First-principles data

According to r²SCAN, FeRh2Cd (space group P4/mmm) has a highest magnetic moment on any atom of 3.42 Bohr magnetons, a μ_0M of 0.91 T, a Fermi-level spin polarization magnitude of 26 % and an energetic preference for ferromagnetism over the lowest-lying alternative ordering of 85 meV per magnetic atom. At the r²SCAN level, H-LaBO₃ (space group #11) shows a mean atomic volume of 12.9 Å3/atom. Measurements on it find a volume of 12.86 Å³/atom (diffraction). According to r²SCAN, RbBaCoH₆ (space group #216) has a mean atomic volume of 14.0 Å3/atom. At the r²SCAN level, a ScTaN₂(202̄1) slab (space group #194) shows a γ_surf of 2.51 J m⁻².